Calculated properties

Crystal	Space group	Case	Method	Remark	Result	measured
PtNb2S4Se2	C2/m	nanosheet, thickness 1 layer	r2SCAN+D3(BJ)	-	density of states within about 0.2 eV of the Fermi energy 0.169 states/eV per atom	-
WSSe	Pnma	nanosheet, thickness 1 layer	rVV10	-	cleavage energy E_cl 0.44 J/m²	-
YMoO3	Pnma	(100) surface, t_film = 11.8 Å	PBEsol+DMFT	not the ground state	calculated E_g 1.07 eV	-
wurtzite InAs	P63mc	Ta substituting for In, 4.17% Ta	DFT-HSE06	doubtful: a hybrid seldom loses a moment, so this one has probably kept a false state from its start	calculated width of the largest electronic gap close to E_F 0.568 eV; total magnetic moment per cell 0.000 μ_B; maximum local spin moment 0.000 μ_B	InAs (wurtzite, P63mc): band gap = 0.48 eV (nanostructure, 10 K, polarized photocurrent spectroscopy)
Y3Ag2Si4	C2/m	(010) surface, t_film = 8.4 Å	HSE12s+SOC	-	work function φ 3.56 eV	-
Mg5PdAl	P4/mmm	Sn-on-Mg substitution (Sn_Mg) (14-fold site), site fraction 1/20	DFT-HSE06	-	density of states within about 0.4 eV of the Fermi energy 0.292 states/eV per atom	-
ZrTeSe4	P2/m	-	rev-vdW-DF2	-	polycrystalline shear modulus in the Voigt-Reuss-Hill approximation 20.42 GPa; E_Hill 50.41 GPa; ν_H 0.234	-
LaAg4Al2	I4/mmm	-	MACE-MPA-0 (machine-learned potential)	-	average volume per atom 19.7 Å3/atom	-
La5Ru2Sn	Fmmm	neutral Ru-on-La antisite (Ru_La) (site 3 of 3), 32-atom simulation cell	HISS	-	density of states within about 0.4 eV of the Fermi energy 0.612 states/eV per atom	-
ScTlIn2Cl6	R3	Mg substituting for Tl, 1 in 4	AM05+U	-	total magnetic moment per cell 1 μ_B; maximum local spin moment 0.184 μ_B	-
Bi2O2Te	I4/mmm	Mg-on-Bi substitution (Mg_Bi), dopant: Mg, 10%	r2SCAN+rVV10	-	calculated width of the largest electronic gap close to E_F 0.307 eV; calculated energy of the lowest unoccupied state relative to the highest occupied state 0.000 eV	-
MgHgS2	Pna21	(010) surface, t_film = 4.1 Å	DFT-r2SCAN	-	ionization potential 6.45 eV	-
Cs4STe	R-3m	-	DFT-r2SCAN	-	c44 5.40 GPa; ν_H 0.351; polycrystalline longitudinal sound velocity 2.245 km/s; aggregate shear-wave velocity V_S 1.075 km/s; θ_D from the mean sound velocity 96.08 K	-
SrAg2Te2	P-3m1	neutral Ag vacancy (V_Ag), 45-atom supercell, referenced to the pure elements	DFT-PBEsol	-	defect formation enthalpy ΔH_f 0.38 eV	-
Cs2SrMgBi2	P-4m2	-	DFT-r2SCAN	-	average volume per atom 44.5 Å3/atom	-
Sc8Bi3AsTe4	R-3m	P-on-Te substitution (P_Te) (site 1 of 2), site fraction 1/8	DFT-r2SCAN	-	lattice constant a 8.294 Å; cell parameter along the c axis 20.24 Å; mean distance between the dopant and its 6 nearest neighbours 2.758 Å; ΔV_atom/V_atom -1.645 %	-
LaYO2	R-3m	Ti-on-Y substitution (Ti_Y), site fraction 1/7	DFT-PBEsol	doubtful	total magnetic moment per cell 1 μ_B	-
Ni6Ag2CoCu3Sn4	Cm	-	DFT-PBEsol	-	average bond length from Cu to its 12 closest atoms 2.678 Å; average bond length from Co to its 12 closest atoms 2.685 Å	-
MgAg2Zn	Fm-3m	Au substituting for Mg, 1 in 8	SOGGA	doubtful: it includes the strain energy of another functional's geometry	substitution energy 0.65 eV	-
SiSe2	P21/c	Be-on-Si substitution (Be_Si) (site 2 of 2), site fraction 1/8	rVV10	-	substitution energy 0.86 eV	-
YbPt2	Fd-3m	-	DFT-r2SCAN	doubtful	density of states within about 0.4 eV of the Fermi energy 4.350 states/eV per atom	-
L12 TiCo3	Pm-3m	Fe-on-Co substitution (Fe_Co), site fraction 1/24	DFT-PBEsol	-	lattice constant a 3.530 Å; mean distance between the dopant and its 12 nearest neighbours 2.502 Å; ΔV_atom/V_atom 0.201 %	-
HfTiNi2Si2	Amm2	-	optPBE-vdW	-	average volume per atom 14.8 Å3/atom	-
Au4Ag4Sn	I4/mmm	-	OFR2	-	calculated E_g 0.00 eV	-